{"formula": "fergusonite YNbO4", "sg": "C2/c", "xc": "r²SCAN", "calculated energy band gap [eV]": 4.14, "lab value": "band gap 4.4 eV (transmittance)"}
{"formula": "Ni2Fe6O9(TeO3)2", "sg": "R32", "xc": "r2SCAN+U+rVV10", "calculated energy band gap [eV]": 2.42}
{"formula": "Zn3Be2SiP2Se4", "sg": "Cm", "xc": "HSE", "calculated energy band gap [eV]": 2.50}
{"formula": "barium hexaferrite", "sg": "P63mc", "xc": "HSE", "calculated energy band gap [eV]": 2.55}
{"formula": "strontium chloride", "sg": "P42/mnm", "xc": "HSE", "calculated energy band gap [eV]": 6.63, "lab value": "SrCl2 (Fm-3m): band gap 7.5 eV"}
{"formula": "LaRhSe", "sg": "P213", "xc": "HSE", "calculated energy band gap [eV]": 0.61}
{"formula": "tin selenide", "sg": "P-3m1", "xc": "vdW-DF3-opt2", "calculated energy band gap [eV]": 0.00, "lab value": "SnSe (Pnma): band gap 0.9 eV (approximate)"}
{"formula": "Pt2NiIn", "sg": "Cmcm", "xc": "r²SCAN", "calculated energy band gap [eV]": 0.00}
{"formula": "MgZnGa2AlAs3S2", "sg": "R3m", "xc": "HSE", "calculated energy band gap [eV]": 1.47}
{"formula": "Sc2Ni", "sg": "I4/mmm", "xc": "r²SCAN", "calculated energy band gap [eV]": 0.00, "lab value": "Sc2Ni (fcc, Fd-3m): band gap 0 eV (a metal, no gap)"}
{"formula": "ScBe4C2N", "sg": "P21/m", "xc": "HSE", "calculated energy band gap [eV]": 0.98}
{"formula": "Cr2Se3", "sg": "C2/c", "xc": "r2SCAN+rVV10", "calculated energy band gap [eV]": 0.00}
{"formula": "ZrTiO4", "sg": "P2/c", "xc": "HSE", "calculated energy band gap [eV]": 4.38, "lab value": "ZrTiO4 (alloy, Pbcn): band gap 3.65 eV (diffuse reflectance at room temperature)"}
{"formula": "ordered Cd0.2Zn0.8Te", "sg": "P21", "xc": "HSE", "calculated energy band gap [eV]": 2.08}
{"formula": "Fe3Pd4Al8", "sg": "I4/mmm", "xc": "r²SCAN", "calculated energy band gap [eV]": 0.00}
{"formula": "Sc5Ni2", "sg": "C2/c", "xc": "r²SCAN", "calculated energy band gap [eV]": 0.00}
{"formula": "Ag2CdSnTe4", "sg": "P-42m", "xc": "r²SCAN", "calculated energy band gap [eV]": 0.00}
{"formula": "KTlBiF6", "sg": "P3", "xc": "HSE", "calculated energy band gap [eV]": 3.50}
{"formula": "ZrGe2N4", "sg": "P4122", "xc": "r²SCAN", "calculated energy band gap [eV]": 0.72}
{"formula": "NaScTe2", "sg": "P-3m1", "xc": "HSE", "calculated energy band gap [eV]": 1.47, "lab value": "NaScTe2 (R-3m): band gap 1.2 eV (powder, optical absorption)"}
{"formula": "S6O18", "sg": "R-3", "xc": "GW (G0W0@r2SCAN)", "calculated energy band gap [eV]": 9.74}
{"formula": "Zr6NS5O21F15", "sg": "P1", "xc": "HSE", "calculated energy band gap [eV]": 3.44}
{"formula": "Cs4Ag2VPS8", "sg": "P-1", "xc": "HSE", "calculated energy band gap [eV]": 2.56}
{"formula": "ZrTi5V2Mn4C2", "sg": "I-4m2", "xc": "r²SCAN", "calculated energy band gap [eV]": 0.00}
{"formula": "Lu2MnO4", "sg": "P21/c", "xc": "r2SCAN+U", "calculated energy band gap [eV]": 2.98}
{"formula": "NiZnP2", "sg": "Cmcm", "xc": "r²SCAN", "calculated energy band gap [eV]": 0.00}
{"formula": "BiGaO3", "sg": "P4mm", "xc": "DD-r2SCANH with spin-orbit coupling", "calculated energy band gap [eV]": 3.18}
{"formula": "ZnAl2GeSe6", "sg": "P-4", "xc": "r2SCAN+rVV10", "calculated energy band gap [eV]": 1.68}
{"formula": "CuO", "sg": "P42/m", "xc": "HSE", "calculated energy band gap [eV]": 2.65}
{"formula": "Cr3Ga", "sg": "Pm-3n", "xc": "r²SCAN", "calculated energy band gap [eV]": 0.00}
{"formula": "rutile germanium dioxide", "sg": "P42/mnm", "case": "no spin", "xc": "r²SCAN", "calculated energy band gap [eV]": 2.51, "lab value": "GeO2 (rutile, P42/mnm): band gap 4.68 eV"}
{"formula": "FeOsO4", "sg": "Cmmm", "xc": "r²SCAN", "calculated energy band gap [eV]": 0.00}